DFT results

Calculations on Zn5S2SeTe2 (space group R3m) with r²SCAN yield a hole eff. mass (directional harmonic avg.) of 0.312 m_0.
With HISS+SOC, we obtain for In2CF2 (space group P-3m1) a calculated direct gap E_g,dir of 1.043 eV.
Calculations on SnSiP2 (space group I-42d) with PBEsol yield a DOS within ~0.2 eV of E_F of 0.125 states/eV per atom.
With PBEsol+DMFT, we obtain for NbNi8 (space group I4/mmm) a calculated VBM–CBM gap of 0.0 eV.
With PBEsol, we obtain for InVO4 (space group Cmcm) (remark: without LO-TO splitting) a highest Γ-point phonon frequency of 931 cm-1. As measured, it has a highest zone-centre phonon of 918 cm⁻¹ (Raman).
Calculations on 1T-VSe2 (+2% uniaxial strain along [0001]) with rVV10 yield a lowest zone-center optical phonon frequency (negative if imaginary) of 134.4 cm-1.
With r²SCAN, we obtain for SrZn2F6 (space group C2/m) (+2.4% biaxial strain in the (001) plane, other dimensions held) an E_strained − E_unstrained of 7.420 meV/atom and a mean biaxial stress (tension positive) of 3.237 GPa.
Calculations on BaBSe3 (space group P1) with AM05 (remark: doubtful: it includes the strain energy of another functional's geometry) yield an E_form of -0.9 eV atom⁻¹.